Calculated properties

crystal	space group	case	functional	calculated band gap [eV]	experimental value
GeTiO3	Pm-3m, No. 221	-	PBE0	3.9	-
MoCrCN	R3m, No. 160	-	PBE	0.0	-
cubic scandium nitride	-	+1.5% uniaxial strain parallel to [001]	PBEsol	0.0	unstrained ScN (Fm-3m): band gap = 0.9 eV
TiVO3	R3c	at 5 GPa	r2SCAN	0.0	-
Pt3Zn2Al	P4/mmm	-	WC	0.0	-
ordered Sr0.5Ca0.5ZrO3	I-42m, No. 121	+1% uniaxial strain parallel to [001]	HSE06@PBE	5.7	-
Sc2InBN4	Cm, No. 8	with the lattice vectors of InGa2BN4	PBE	1.2	-
Ga2SbCl	P-6m2, No. 187	-	vdW-DF-C09	0.0	-
zinc-blende gallium nitride	F-43m, No. 216	-	WC	1.7	band gap = 3.3 eV (cubic)
Ga2InSc2Lu2N7	Imm2, No. 44	-	HSE06	2.2	-
Ga3PAsSb	P3m1, No. 156	with the lattice vectors of In3PAsSb	r2SCAN	0.0	-
rock-salt strontium telluride	-	-1% uniaxial strain parallel to [111]	PBE	1.7	unstrained SrTe (Fm-3m): smallest direct gap = 3.6 eV (optical spectroscopy)
ordered Ge0.25Si0.75C	P3m1, No. 156	-0.5% biaxial strain parallel to (0001)	HSE06@PBE	2.9	-
vanadium dioxide	P2_1/c, No. 14	with the lattice vectors of HfO2	PBEsol	0.0	unstrained VO2 (monoclinic, P21/c): optical gap = 0.62 eV (semiconducting phase, just below the 340 K transition, optical measurements)
LaBiAl2O6	I-42m	at 1.5 GPa	HSE06+D3(BJ)-ATM	3.7	-
platinum telluride (PtTe)	P6_3/mmc, No. 194	at p = 1 GPa	HSE06	0.0	PtTe (R-3m) at ambient pressure: band gap = 0 eV (a metal, no gap)
rock-salt sodium fluoride	Fm-3m, No. 225	-	GW (G0W0@PBE)	10.4	band gap = 11.5 eV
inverse Heusler RuMn2Si	-	-	r2SCAN	0.0	-
α-germanium nitride	-	+1% biaxial strain parallel to (0001)	HSE06@PBE	3.7	-
VBiAs2Cl2	Pm, No. 6	-	HSEsol	0.0	-
ordered Ti1.5Hf1.5N4	Imm2, No. 44	-	r2SCAN	1.1	-
ordered In0.25Sc0.25Al0.5N	P3m1, No. 156	with the lattice vectors of InGaAl2N4	revPBE	1.8	-
ordered CsI0.5Br0.5	Fm-3m, No. 225	(001)-plane biaxial strain: +1.6%, cell clamped out of plane	PBEsol0	5.7	-
GeHfO3	Amm2, No. 38	with the lattice vectors of GeTiO3	PBEsol	2.3	-
YTlGe2N4	I-4, No. 82	-	PBE	0.8	-
SrTi2GeO6	P4/mmm	-	mBJ	2.9	-
ordered KTa0.5Nb0.5O3	P4mm, No. 99	+1% biaxial strain parallel to (001)	GW (G0W0@PBE)	2.5	unstrained KTa0.5Nb0.5O3 (alloy): band gap = 3.6 eV
rhombohedral barium titanate	R3m, No. 160	-	HSE06	3.7	BaTiO3 (tetragonal, P4mm): band gap = 3.3 eV
Ti3CN	R-3, No. 148	with the lattice vectors of Zr3CN	PBE	0.0	-
ordered Zr0.5Ti0.5O2	P4/nbm, No. 125	-	HSE03	4.3	Zr0.5Ti0.5O2 (alloy, Pbcn): band gap = 3.65 eV (diffuse reflectance at room temperature)
PtCu3	C2/m	+6.75% shear strain between [100] and [010]	PBEsol	0.0	unstrained PtCu3 (disordered fcc (A1), Fm-3m): band gap = 0 eV (metallic, no gap)
palladium nickel silicide (PdNiSi4)	R-3m, No. 166	-	WC	0.0	-